SrMg2F6 (space group P-31m) by G0W0+BSE -> lowest direct exciton binding energy 1.772 eV, spectral position of the lowest-energy bright exciton 10.26 eV, refractive index at λ = 589 nm from the Bethe–Salpeter equation 1.397
O1-nickel dioxide, applied [11-20]–[0001] shear of +1.5% by LDA+U (remark: doubtful: it relaxed to a cell whose proportions differ from the given one's by over 8%) -> lowest zone-center optical phonon frequency (negative if imaginary) 552.4 cm-1
GaInS3 (space group Cmc21) by HISS+SOC -> calculated energy band gap 3.3 eV [expt.: GaInS3 (P61): band gap 2.73 eV (imaging spectroscopic ellipsometry)]
Cs2MoBr5 (space group P4/mmm) by HISS (remark: not the ground state; without LO-TO splitting) -> ω_max(Γ) 228 cm-1
Cd4Bi2O (space group I4/mmm) by MACE-MPA-0 (machine-learned potential) (remark: without LO-TO splitting) -> ω_max(Γ) 315 cm-1
stannite-type Cu2CdSiTe4, (001)-plane biaxial strain: +1% by B3LYP+SOC -> calculated energy band gap 1.1 eV
KNCO (space group R3m) by DFT-HSE06 -> volume per atom 20 A^3/atom
LuScB2O6 (space group R-3), [0001] axis strained uniaxially by +1% by CAM-B3LYP -> calculated minimum vertical band gap 9.938 eV, strain energy 0.488 meV/atom, uniaxial stress (+ tensile, − compressive) 1.468 GPa
WAg2Cu (space group P4/mmm) by LAK -> density of states within about 0.2 eV of the Fermi energy 0.560 states/eV per atom
MgB2C2 (space group Pnnm), external pressure of 20 GPa by DSH -> calculated energy band gap 1.7 eV
La2Y2PSbBi2 (space group P2/m) by DFT-HSE06 -> volume per atom 31 A^3/atom
SrCuPF (space group P4/nmm) by PET-MAD-S 1.6 (machine-learned potential) -> lowest zone-center optical phonon frequency (negative if imaginary) 87.29 cm-1
NbGeAs (space group I4mm) by PBEsol+DMFT -> largest paramagnetic-state d-shell local moment at long times 0.074 Bohr magnetons, maximum short-time (τ = 0) d-shell moment 1.727 Bohr magnetons, quasiparticle mass renormalization 1.068
Sc4C2SbTe (space group P-6m2) by DFT (LDA) (remark: doubtful: it includes the strain energy of another functional's geometry) -> formation enthalpy -0.9 eV atom⁻¹
InAlO3 (space group R32) by HISS -> calculated minimum vertical band gap 5.664 eV
Cd2MgSe3 (space group Imm2) by DFT-PBEsol -> calculated minimum vertical band gap 1.109 eV